Calculated properties

Bi4I3Br (Cm, #8) was studied in r2SCAN+D3(BJ), where its mean electron effective mass equals 0.21 m_e.
Within PBE+D3(BJ), a neutral Se antisite on the W site (site 1 of 3) in W3NbSe8 (Pmm2, #25) (periodic cell with 24 atoms) is found to have a mean outward shift of the defect site's first shell of neighbours of 0.098 Å and a largest shift of a host atom of 0.172 Å.
Within PBE, TlSbTe2 (thallium antimony telluride) (R-3m, #166) is found to have a computed smallest direct gap of 0.175 eV.
Measurements on the (110) surface of GaP (F-43m) find an ionisation energy of 5.95 eV ((110) face). the (110) zincblende gallium(III) phosphide surface (F-43m, #216) (11.5 Å thick layer) was studied in HSE06@PBE, where its ionization energy equals 5.75 eV.
A neutral vacant S site (next to 1 Nb and 2 W) in a sheet of W2NbS6 (periodic cell with 27 atoms) was studied in r2SCAN, where its density of states within about 0.4 eV of the Fermi level equals 0.236 states/eV per atom.
NbMnAs2 (P-3m1, #164) was studied in PET-OMat-S (machine-learned potential), where its volume equals 17.0 Å³/atom.
Within r2SCAN, the (001) face of Te (tellurium) (Pm-3m, #221) (12.8 Å thick layer) is found to have a density of states within about 0.2 eV of the Fermi level of 0.523 states/eV per atom.
Within PBEsol, a neutral Nb interstitial in β-diniobium nitride (27-atom supercell, N-rich conditions) is found to have a formation energy of 9.79 eV.
Within PBE+D3(BJ), Sn2HfS4Se2 (Cm, #8) is found to have a mean spacing of the layers of 5.907 Å.
Within revPBE, ZrHfSi2O8 (I-4, #82) (remark: doubtful: it includes the strain energy of another functional's geometry) is found to have a formation energy of -2.91 eV/atom.
A sheet of YLuCl6 (C2) (1 layer) was studied in PBE+D3(BJ), where its formation energy equals -2.35 eV/atom.
Within r2SCAN, O replacing N in δ-tungsten mononitride (1 in every 18 substituted) (remark: doubtful: it includes the strain energy of another functional's geometry) is found to have a substitution energy of -0.58 eV.
Experiment gives ZrO2 (P21/c) a volume of 11.72 Å³/atom (diffraction). rutile-type zirconium dioxide was studied in SevenNet-l3i5+D3(BJ) (machine-learned potential), where its volume equals 13.1 Å³/atom.
Experimentally, undoped C (diamond, Fd-3m) has a band gap of 5.4 eV (0 K). N substituting for C in C (I41/amd) (under -1% of biaxial strain in the (001) plane, 1 in 32) was studied in PBE, where its computed widest gap near the Fermi level equals 3.526 eV and its computed gap between filled and empty levels equals 0.000 eV.
Within revTPSS, a neutral vacant H site in γ-magnesium hydride (24-atom supercell, H-rich conditions) (remark: doubtful: it includes the strain energy of another functional's geometry) is found to have a formation energy of 1.61 eV.
Within LDA, the (100) SnFeMn2 surface (Ama2, #40) (4.2 Å thick layer) is found to have a net magnetic moment of 2.13 μB/atom.
Sb substituting for S (site 1 of 3) in Zn6S3SeTe2 (P3m1) (1 in 9) was studied in PBE, where its computed widest gap near the Fermi level equals 0.483 eV and its computed gap between filled and empty levels equals 0.000 eV.
The (001) surface of MgC2 (I4/mmm) (14.1 Å film) was studied in PBEsol (remark: doubtful: it includes the strain energy of another functional's geometry), where its surface energy equals 1.21 J/m2.
Within LDA, the (010) HfZrO4 surface (Pmmn, #59) (7.1 Å thick layer) is found to have an ionization energy of 6.07 eV.
the (11-20) FeNi surface (P-6m2, #187) (7.4 Å thick layer) was studied in PBE (remark: doubtful: it includes the strain energy of another functional's geometry), where its surface energy equals 2.55 J/m2.
Zr replacing Hf in AlNbHfC (P-3m1, #164) (1 in every 8 substituted) was studied in r2SCAN, where its density of states within about 0.4 eV of the Fermi level equals 0.329 states/eV per atom.
Neutral interstitial O in Si (silicon) (R-3m, #166) ((111) biaxial strain ε = -2%, 32-atom cell, relative to the pure elements) was studied in LDA, where its formation energy equals -2.80 eV.
Au replacing Cd in ZnCdS2 (P-4m2, #115) (1 in every 8 substituted) was studied in PET-OMAD-S (machine-learned potential), where its substitution energy equals 2.00 eV.
Within LDA, Sb replacing S in B2S2Te (I41md, #109) (1 in every 12 substituted) is found to have a computed widest gap near the Fermi level of 0.803 eV and a computed gap between filled and empty levels of 0.000 eV.
A neutral vacant Al site (site 3 of 3) in Al4Cu2CoIr (Cmm2, #35) (32-atom supercell, referenced to the pure elements) was studied in PBE (remark: doubtful: it includes the strain energy of another functional's geometry), where its formation energy equals 2.56 eV.
In experiments on BN (hexagonal (layered), P63/mmc), the smallest direct gap is 6.42 eV (film, 300 K, photocurrent excitation spectroscopy). Within HSE06, a sheet of BN (Fmm2) (4 layers) is found to have a computed smallest direct gap of 5.432 eV.
WMoSe4 (Pmma) was studied in r2SCAN+rVV10, where its volume equals 20.7 Å³/atom.
the (100) alpha-tellurium dioxide surface (9.6 Å thick layer) was studied in PBEsol, where its mean distance to the nearest neighbour equals 1.898 Å, its distance between the film's outermost nuclei equals 9.098 Å and its shortest distance between two atoms equals 1.852 Å.
When TiO2 (phase not stated) is measured, the density is 4.25 g/cm³ (theoretical density). Within PBE, TiO2 (titania) (P42/nmc, #137) is found to have a lattice constant a of 3.389 Å, a lattice constant c of 5.342 Å, a density of 4.324 g/cm³, a mean distance to the nearest neighbour of 1.890 Å and a mean distance from Ti to its 4 nearest neighbours of 1.890 Å.
the (001) monoclinic tricobalt tetraselenide surface (5.3 Å thick layer) was studied in PBEsol, where its net magnetic moment equals 0.15 μB/atom.
Within LDA, Pb replacing Sb in ScGe2SbTe5 (P3m1, #156) (1 in every 4 substituted) is found to have a computed widest gap near the Fermi level of 0.389 eV and a computed gap between filled and empty levels of 0.000 eV.
As measured, bulk SnPbS2 (Pnma) has an optical gap of 1.05 eV. the (010) SnPbS2 surface (Amm2, #38) (4.1 Å thick layer) was studied in GLLB-SC, where its computed band gap equals 2.91 eV.